Simulation summary

SevenNet-0 (machine-learned potential) gives tetragonal perovskite strontium tin oxide a cell volume per atom of 13.8 Å³/atom. As measured, SrSnO3 (Pnma) has a volume of 13.07 Å³/atom (diffraction).
GGA-PBEsol gives B2NP (R3m) an elastic constant C44 of 181.9 GPa.